{"formula": "Mo2Ti2S3Te5", "sg": "P3m1", "xc": "HSE06 hybrid DFT", "calculated VBM–CBM gap [eV]": 0.00}
{"formula": "monoclinic Pd8InSn2", "sg": "C2/m, No. 12", "xc": "HSE03", "calculated VBM–CBM gap [eV]": 0.00}
{"formula": "monoclinic TaCl3Br", "sg": "C2/m, No. 12", "xc": "evGW0@r2SCAN", "calculated VBM–CBM gap [eV]": 2.91}
{"formula": "monoclinic barium acetylide (BaC2)", "sg": "C2/m, No. 12", "xc": "GW (G0W0@PBE)", "calculated VBM–CBM gap [eV]": 3.63}
{"formula": "HfRu5Si4", "sg": "P4/mmm", "xc": "r2SCAN meta-GGA", "calculated VBM–CBM gap [eV]": 0.00}
{"formula": "tetragonal Ni4Cu3Zn", "sg": "I4/mmm, No. 139", "case": "(100)-plane biaxial strain: -2.4%, cell clamped out of plane", "xc": "r2SCAN meta-GGA", "calculated VBM–CBM gap [eV]": 0.00}
{"formula": "tetragonal PbPtO4", "sg": "I4_1md, No. 109", "case": "with the lattice vectors of SnPtO4", "xc": "B3PW91", "calculated VBM–CBM gap [eV]": 2.64}
{"formula": "Cu4Zr2Te5S", "sg": "Cm", "case": "+1.5% biaxial strain in the (001) plane", "xc": "GW (G0W0@r2SCAN)", "calculated VBM–CBM gap [eV]": 0.70}
{"formula": "Y4SiO8", "sg": "C2/m", "xc": "mBJ", "calculated VBM–CBM gap [eV]": 5.21}
{"formula": "monoclinic C2H6Zn", "sg": "P2_1/c, No. 14", "case": "at p = 0.5 GPa", "xc": "r2SCAN+D3(BJ)", "calculated VBM–CBM gap [eV]": 4.76}
{"formula": "Pd8TeS", "sg": "P-4", "case": "+4.5% shear strain between [110] and [001]", "xc": "HSE06 hybrid DFT", "calculated VBM–CBM gap [eV]": 0.00}
{"formula": "triclinic CuAgCdGeSe2Te2", "sg": "P1, No. 1", "case": "under uniaxial strain of +2% in the [010] direction, other dimensions fixed", "xc": "HSE06 hybrid DFT", "calculated VBM–CBM gap [eV]": 0.60}
{"formula": "monoclinic MgZnMo2O8", "sg": "P2, No. 3", "case": "[010]–[001] shear strain: +2.25%", "xc": "HSE06@PBE", "calculated VBM–CBM gap [eV]": 4.22}
{"formula": "tetragonal RuAl2", "sg": "I4/mmm, No. 139", "case": "uniaxial strain ε = +1% along [001]", "xc": "SG4", "calculated VBM–CBM gap [eV]": 0.00, "experiment": "unstrained RuAl2 (Fddd): band gap 0.3 eV (polycrystal, 95% dense, Arrhenius fit of resistivity above 500 K)"}
{"formula": "tetragonal Al4CN2O", "sg": "I-42m, No. 121", "xc": "r2SCAN meta-GGA", "calculated VBM–CBM gap [eV]": 2.46}
{"formula": "Ni3Pd3AgBi", "sg": "Amm2", "case": "spins ferromagnetic", "xc": "SCAN+rVV10", "calculated VBM–CBM gap [eV]": 0.00}
{"formula": "HfNi2Zn", "sg": "P4/mmm", "xc": "HSEsol", "calculated VBM–CBM gap [eV]": 0.00}
{"formula": "orthorhombic C8O4Te2", "sg": "Pnnm, No. 58", "case": "(001) plane strained biaxially by +3%", "xc": "vdW-DF-cx", "calculated VBM–CBM gap [eV]": 0.95}
{"formula": "monoclinic Hf4Co2NiPt", "sg": "Pm, No. 6", "xc": "HSE06 hybrid DFT", "calculated VBM–CBM gap [eV]": 0.00}
{"formula": "monoclinic Ba2Ge2AsP3", "sg": "C2, No. 5", "case": "uniaxial strain ε = +0.8% along [001]", "xc": "HSE06 hybrid DFT", "calculated VBM–CBM gap [eV]": 1.05}
{"formula": "monoclinic BaCaSeTe", "sg": "Cm, No. 8", "xc": "r2SCAN meta-GGA", "calculated VBM–CBM gap [eV]": 2.00}
{"formula": "cubic Hf3Al", "sg": "Pm-3n, No. 223", "case": "with the lattice vectors of Nb3Al", "xc": "r2SCAN meta-GGA", "calculated VBM–CBM gap [eV]": 0.00}
{"formula": "tetragonal ZrHg2Sb", "sg": "I-4m2, No. 119", "case": "(001) plane strained biaxially by -1.6%", "xc": "DFT-LDA", "calculated VBM–CBM gap [eV]": 0.00}
{"formula": "rhombohedral lead zirconium oxide (PbZrO3)", "sg": "R-3, No. 148", "case": "uniaxial strain ε = +0.5% along [0001]", "xc": "HSE06 hybrid DFT", "remark": "doubtful: it relaxed to a cell whose proportions differ from the given one's by over 8%", "calculated VBM–CBM gap [eV]": 4.03}
{"formula": "Ge2H12B2N2", "sg": "P21/c", "case": "at 3 GPa", "xc": "HSE06 hybrid DFT", "calculated VBM–CBM gap [eV]": 4.53}
{"formula": "orthorhombic strontium zirconium oxide", "sg": "Pnma, No. 62", "case": "uniaxial strain ε = +1.2% along [100]", "xc": "SCAN+rVV10", "calculated VBM–CBM gap [eV]": 4.27}
{"formula": "orthorhombic copper zinc silicon selenide", "case": "(010) plane strained biaxially by +1%", "xc": "r2SCANh", "calculated VBM–CBM gap [eV]": 1.54, "experiment": "unstrained Cu2ZnSiSe4 (wurtz-stannite, Pmn21): band gap 2.2 eV (300 K, indirect)"}
{"formula": "orthorhombic ZrTiIr", "sg": "Imma, No. 74", "case": "(001)-plane biaxial strain: +1%, cell clamped out of plane", "xc": "r2SCAN meta-GGA", "calculated VBM–CBM gap [eV]": 0.00}
{"formula": "orthorhombic Ca2Pt2Al", "sg": "Immm, No. 71", "case": "uniaxial strain ε = -0.75% along [001]", "xc": "DFT-LDA", "calculated VBM–CBM gap [eV]": 0.00}
{"formula": "tetragonal zinc(II) selenide (ZnSe)", "sg": "P4_2/mnm, No. 136", "case": "(100) plane strained biaxially by -0.75%", "xc": "DD-RSH-CAM", "calculated VBM–CBM gap [eV]": 2.98, "experiment": "unstrained ZnSe (zincblende, F-43m): band gap 2.7 eV (298 K)"}
{"formula": "monoclinic ZrVO4", "sg": "P2/c, No. 13", "case": "non-spin-polarized", "xc": "HSE06 hybrid DFT", "calculated VBM–CBM gap [eV]": 0.00}
{"formula": "monoclinic InGaAl4As4P2", "sg": "Cm, No. 8", "xc": "HSE06 hybrid DFT", "calculated VBM–CBM gap [eV]": 1.91}